{"formula": "lithium strontium orthosilicate", "sg": "P3_121", "case": "+2.25% shear deformation between [11-20] and [1-100]", "xc": "DFT-PBEsol", "strain energy E_s [meV/atom]": 0.992, "shear stress [GPa]": 1.248}
{"formula": "Co3Ru3Nb2", "sg": "P-4m2", "case": "ε_[100] = -0.5%, uniaxial", "xc": "PET-OMat-S (machine-learned potential)", "strain energy E_s [meV/atom]": 0.193, "uniaxial tensile stress (negative in compression) [GPa]": -0.847}
{"formula": "GeSi2C2Sn", "sg": "Cm", "case": "ε_[001] = -2%, uniaxial", "xc": "SCAN", "theoretical VBM–CBM gap [eV]": 0.0}
{"formula": "GaScMgO4", "sg": "R3m", "xc": "GW (G0W0@PBE)", "theoretical VBM–CBM gap [eV]": 4.8}
{"formula": "Ge3Sc2Se3Te3", "sg": "C2/m", "xc": "optB88-vdW", "remark": "doubtful: it includes the strain energy of another functional's geometry", "ΔE_f [eV per atom]": -0.7}
{"formula": "PbCsBr2I", "sg": "P4/mmm", "case": "(100) plane strained biaxially by -0.8%", "xc": "PBE+D3", "average volume per atom [Å³ per atom]": 45}
{"formula": "Ni8PtMn3", "sg": "C2/m", "xc": "MACE-MPA-0 (machine-learned potential)", "bulk modulus [GPa]": 191}
{"formula": "Mg3Zn2O5", "sg": "R-3m", "xc": "DFT-PBEsol", "minimum optical phonon frequency ω_min at the Γ point (imaginary modes negative) [cm⁻¹]": 98.86}
{"formula": "HfWCr2N4", "sg": "P3m1", "xc": "DFT-PBE", "remark": "doubtful: it includes the strain energy of another functional's geometry", "ΔE_f [eV per atom]": -0.6}
{"formula": "Sc3B5N8", "sg": "P3m1", "case": "at the lattice parameters of Al3B5N8", "xc": "r2SCAN+D3(BJ)", "DOS within ~0.4 eV of E_F [states/eV per atom]": 0.239}
{"formula": "sodium bismuthate", "sg": "R3c", "case": "initialized in the R3c phase", "xc": "DFT (r2SCAN)", "ΔE_f [eV per atom]": -1.2}
{"formula": "magnesium germanium nitride", "sg": "P3m1", "xc": "hybrid DFT (HSE06)", "theoretical VBM–CBM gap [eV]": 1.4, "measured": "MgGeN2 (Pna21): band gap 4.28 eV (film, optical transmittance)"}
{"formula": "1T-VTe2", "sg": "P-3m1", "xc": "DFT-PBEsol", "net magnetic moment μ [μ_B/atom]": 0.2}
{"formula": "AlFeLa2O6", "sg": "P4/mmm", "xc": "WC", "remark": "doubtful", "max. atomic spin moment m_s [μB]": 2.256}
{"formula": "Al4NiAg2Ir", "sg": "Pmm2", "xc": "SevenNet-l3i5 (machine-learned potential)", "remark": "without LO-TO splitting", "maximum zone-center phonon frequency (no LO-TO splitting) [cm⁻¹]": 339}
{"formula": "ruthenium monosilicide", "sg": "Fm-3m", "xc": "DFT-PBE", "remark": "doubtful", "DOS within ~0.2 eV of E_F [states/eV per atom]": 0.250, "Fermi velocity averaged over the Fermi surface [10⁵ m/s]": 2.981}
{"formula": "TiMg2GeO6", "sg": "R3", "xc": "hybrid DFT (HSE06)", "theoretical VBM–CBM gap [eV]": 4.8}
{"formula": "AlY3O6", "sg": "R3", "xc": "DFT-PBEsol", "remark": "without LO-TO splitting", "maximum zone-center phonon frequency (no LO-TO splitting) [cm⁻¹]": 641}
{"formula": "ordered GaP0.25Sb0.75", "sg": "Pmm2", "xc": "PET-OMAD-S (machine-learned potential)", "average volume per atom [Å³ per atom]": 26}
{"formula": "Mo2WN3", "sg": "P-3m1", "case": "uniaxial ε_[1-100] = -3%, ε_⊥ = 0", "xc": "DFT-PBEsol", "DOS within ~0.4 eV of E_F [states/eV per atom]": 0.444, "uniaxial tensile stress (negative in compression) [GPa]": -21.37}
{"formula": "tantalum disulfide", "case": "two-dimensional structure", "xc": "rev-vdW-DF2", "DOS within ~0.2 eV of E_F [states/eV per atom]": 0.500}
{"formula": "RuWO4", "sg": "Cmmm", "case": "(010) plane strained biaxially by -2%", "xc": "DFT (r2SCAN)", "DOS within ~0.2 eV of E_F [states/eV per atom]": 0.394}
{"formula": "Si3As4", "sg": "P-43m", "xc": "DFT-PBE", "average volume per atom [Å³ per atom]": 22}
{"formula": "TiSnSr2O6", "sg": "P4/mmm", "xc": "DFT-PBEsol", "remark": "doubtful", "electron effective mass [m_e]": 0.64}